With LDA, we obtain for hexagonal ZrTi2 (P6/mmm) a heat of formation of 0.05 eV per atom.
Calculations on rock-salt HfC (Fm-3m) with r²SCAN+rVV10 yield a shear modulus of 198 GPa and an E-modulus of 470 GPa. Experimentally, it has a shear modulus of 195 GPa (B1 NaCl, 298 K) and a Young's modulus of 428 GPa (nanoindentation).